DFT results

SOGGA predicts that a (110) slab of InSnI3 (space group C2/m, no. 12) (8.6 Å thick film) has a VBM depth below vacuum of 5.5 eV. r²SCAN gives a (010) slab of alpha-RuP4 (7.0 Å thick film) an E_surf of 1.9 J/m^2. r²SCAN+SOC predicts that Al substituting for Mo in γ-MoC (space group P-6m2) (1 in 18) has a substitutional energy of 2.8 eV. HSE gives the N_O defect in Sr2ZrAlO6 (space group I4/mmm, no. 139) (1 of 18 replaced) a DOS near EF (about ±0.4 eV) of 0.140 states/eV per atom. LAK predicts that Pb4SeTe3 (space group Pm) has a calculated largest energy gap near the Fermi level of 0.684 eV and a calculated energy gap between occupied and unoccupied states of 0.684 eV. GGA-PBEsol predicts that MgCo2AsP (space group Fmm2) has an atomic volume of 14 Å³/atom. PET-OMAD-S (machine-learned potential) gives Ba4PI5 (space group C2/m) a bulk modulus B of 13 GPa. HSE predicts that the V_B^{0} defect (site 2 of 2) in Cd5B3O9Cl (space group Cm, no. 8) (supercell size: 36 atoms) has an average outward breathing displacement of the defect's nearest neighbours of -0.023 angstrom and a max. displacement of host atoms of 0.910 angstrom. HISS gives SrPtCuAl5 (space group Imm2) a DOS near EF (about ±0.4 eV) of 0.227 states/eV per atom. vdW-DF3-opt2 predicts that Ca3SnSe4 (space group Pm-3m, no. 221) has an E_f of -1.7 eV atom⁻¹. r²SCAN predicts that Ir4Rh (space group I4/m, no. 87) has an atomic volume of 14 Å³/atom. In experiments on undoped CsCuBr3 (orthorhombic, face-sharing octahedral dimers, C2221), the band gap is 1.8 eV (powder, 300 K, diffuse reflectance UV-Vis). HISS gives the V_Br^{0} defect (site 2 of 2) in CsCuBr3 (space group I4/mmm, no. 139) (supercell size: 30 atoms) a calculated largest energy gap near the Fermi level of 1.857 eV, a calculated energy gap between occupied and unoccupied states of 0.576 eV, a total spin magnetic moment of the cell of 1 μ_B and a largest local spin magnetic moment μ_spin of 0.614 μ_B.